Within r2SCAN+U, monoclinic VAlCa2O6 (P2_1/c, no. 14) is found to have a magnetization M of 0.00 μB per atom. Measurements on WCu2O4 (P1) find a band gap of 1.97 eV (powder, diffuse reflectance). Within PBEsol, cubic WCu2O4 (Fd-3m, no. 227) is found to have a calculated minimum direct band gap of 0.75 eV and a bandgap calculated with spin–orbit coupling (SOC) of 0.72 eV. the rhombohedral GaInZn4MgO8 (11-23) surface (R3m, no. 160) was studied in r2SCAN, where its surface energy γ equals 1.32 J/m2. tetragonal Cu4TlTeSe2 (P4/mmm, no. 123) was studied in r2SCAN, where its mass per unit volume equals 7.58 g/cm^3, its E_compound − E_competing phases equals 9 meV per atom, its atomization energy per atom equals 3.34 eV per atom and its density of states at the Fermi level equals 0.19 per eV per atom. the tetragonal AuCu3BaTe2 (102) surface (P4/nmm, no. 129) was studied in PBEsol, where its surface energy γ equals 0.55 J/m2. trigonal Zn4MgSe5 (P3m1, no. 156) was studied in HSE06, where its calculated minimum direct band gap equals 2.45 eV, its bandgap calculated with spin–orbit coupling (SOC) equals 2.31 eV, its mass per unit volume equals 4.75 g/cm^3 and its E_compound − E_competing phases equals 11 meV per atom. Within r2SCAN, monoclinic Pb2Sb2Si2O9 (P2_1/c, no. 14) is found to have a mass per unit volume of 5.34 g/cm^3 and an atomization energy per atom of 5.03 eV per atom. Within r2SCAN, Ca3Sc4O8 (C2/m) is found to have a smallest principal value of ħω_p of 0.59 eV, a ratio of the second-largest to the largest principal plasma energy of 0.77, a solar absorptance α_s (flat surface) of 56 %, a luminous transmittance in daylight (10 nm film) of 93 %, a Q_LSP (−ε′/ε″) at 633 nm of 0.68 and an optical reflectance for 633 nm light of 36 %. chalcopyrite CuGaTe2 (I-42d) was studied in AMSET without the carriers' screening of phonons (r2SCAN's bands fitted to HSE06's, with spin-orbit coupling), where its μ_h (AMSET, 600 K) equals 118 cm²/Vs, its AMSET power factor S²σ at optimal hole doping at 600 K equals 29.9 μW/(cm K²), its thermoelectric power from AMSET for 10¹⁹ holes/cm³ at 600 K equals 344 uV/K, its ZT_max (p-type, T = 600 K, κ_ph assumed) equals 0.97, its AMSET hole mobility along the second-best axis at 600 K equals 116 cm²/Vs and its inverse hole lifetime due to polar phonons in the impurity-free crystal at 600 K equals 30.6 per ps. hexagonal NiTbGeH2 (P6_3/mmc, no. 194) was studied in r2SCAN, where its phonon-limited resistivity at room temperature along the most conductive direction (r2SCAN) equals 10.27 μΩ-cm, its resistivity ratio of the least conductive to the most conductive direction at the r2SCAN level equals 1.75, its phonon-limited resistivity at 77 K from the Ziman formula (r2SCAN) equals 2.13 μΩ-cm, its temperature coefficient of the phonon-limited resistivity at room temperature equals 0.408 % per K, its τ_Drude (300 K, r2SCAN) equals 15.8 fs and its r2SCAN plasma frequency equals 4.64 eV. Sr2GaNbO6 (I4/m) was studied in r2SCAN with the gap of HSE06, with independent particles, where its thin-film extinction coefficient (k) at λ = 193 nm equals 1.23 and its film RI at 193 nm equals 2.16. Within r2SCAN, Sc4O5 (I4/m) is found to have an E_form of -3.48 eV per atom. Within HSE06, PtS (P42/m) (temperature: 300) is found to have a κ_ph at room temperature along the most thermally conductive direction, from the BTE at the HSE06 level of 43.62 W m-1 K-1, an average lattice thermal conductivity without isotope scattering at room temperature from the Boltzmann transport equation using HSE06 of 46.24 W m-1 K-1, a τ_4ph⁻¹/τ_tot⁻¹ for heat-carrying phonons at room temperature (HSE06, Boltzmann equation) of 17.2 %, a HSE06 BTE mean free path Λ_50 at 50% thermal conductivity accumulation at room temperature of 187.2 nm, a lattice thermal conductivity along the a axis at room temperature from the Boltzmann transport equation with HSE06 of 43.62 W m-1 K-1 and a κ_ph,b (300 K, HSE06 BTE) of 43.62 W m-1 K-1. tetragonal CaNa3Si8 (P-4m2, no. 115) was studied in r2SCAN, where its E_form equals 0.01 eV per atom. Within r2SCAN, monoclinic Mo2O (C2/m, no. 12) is found to have a mass per unit volume of 9.47 g/cm^3, an atomization energy per atom of 5.24 eV per atom and a density of states at the Fermi level of 0.588 per eV per atom. Within r2SCAN+U, monoclinic BiCoO5P (P2_1/c, no. 14) (remark: without LO-TO splitting) is found to have a highest-frequency Γ mode without LO–TO splitting of 1106 cm-1. Within r2SCAN, orthorhombic Ni18Sc6Ge11 (Immm, no. 71) is found to have a magnetization M of 0.00 μB per atom. cubic AuCuMgSc (F-43m, no. 216) was studied in PBEsol, where its average volume per atom equals 16.9 Å3/atom. Pt4TeSe3 (Cm) (spin-orbit: if heavy) was studied in Ziman's formula (on r2SCAN's electron-phonon coupling, with PBEsol's spin-orbit correction), where its r2SCAN phonon-limited temperature coefficient of resistivity α at room temperature with any correction for spin-orbit coupling equals 0.351 % per K. YGe3 (Cmcm) was studied in PBEsol, where its modulus of elasticity in shear equals 57 GPa and its elastic modulus (E) equals 139 GPa. Within r2SCAN, La6AgIn3Se14 (P3) is found to have a modulus of elasticity in shear of 21 GPa and an elastic modulus (E) of 54 GPa. monoclinic NO2B2F7 (C2, no. 5) was studied in r2SCAN+rVV10, where its mass per unit volume equals 2.23 g/cm^3, its E_compound − E_competing phases equals 12 meV per atom and its atomization energy per atom equals 4.65 eV per atom. monoclinic V5TiN3 (Cm, no. 8) was studied in r2SCAN, from the Fermi surface, where its average Drude plasma frequency equals 3.37 eV. Within r2SCAN+U, an upper bound, β′-molybdenum(VI) oxide is found to have an E_nonpolar − E_polar of 0.0 meV per atom and an energy barrier for polarization reversal of 0.0 meV per atom. Within HSE06, tetragonal GaPSe4 (P-42c, no. 112) is found to have a calculated band gap of 2.32 eV. Within PBEsol, tetragonal Ni2PaGe2 (I4/mmm, no. 139) is found to have an E_form of -0.62 eV per atom. Within r2SCAN, rhombohedral BS (boron monosulfide) (R-3, no. 148) is found to have an E_form of -0.41 eV per atom. Within Boltzmann equation in PET-MAD, on a structure that the potential relaxed and DFT didn't, monoclinic GaCdBaCsTe4 (C2/c, no. 15) (temperature: 300) is found to have a MLIP-BTE ⟨κ_lat⟩ at room temperature of 0.30 W m-1 K-1, a largest eigenvalue of the κ_l tensor at room temperature (MLIP + BTE) of 0.34 W m-1 K-1, a lattice thermal conductivity along the least conductive direction at room temperature (BTE, machine-learned potential) of 0.27 W m-1 K-1, a κ_L anisotropy (max/min) at room temperature from the phonon BTE with an ML potential of 1.25, a mean phonon thermal conductivity κ_ph at room temperature for isotopically pure material (Boltzmann transport, machine-learned force field) of 0.30 W m-1 K-1 and a MLIP-BTE average phonon linewidth normalized by frequency at room temperature of 4.95 %. triclinic AlGa3Cd4Ag4Te6Se6 (P1, no. 1) was studied in r2SCAN, where its E_form equals -0.53 eV per atom. Experimentally, V2O5 (Pmmn) has a formation enthalpy of -373 kcal/mol (298 K). Within r2SCAN+U, gamma′-V2O5 (Pnma) is found to have an E_form of -2.28 eV per atom. Within r2SCAN, the tetragonal ReWCsSiN6 (001) surface (I4_1/a, no. 88) is found to have a surface energy γ of 0.95 J/m2. Within HSE06+D3, orthorhombic ScBiTe3 (Pnma, no. 62) is found to have a calculated minimum direct band gap of 1.21 eV, a mass per unit volume of 6.89 g/cm^3 and an E_compound − E_competing phases of 37 meV per atom.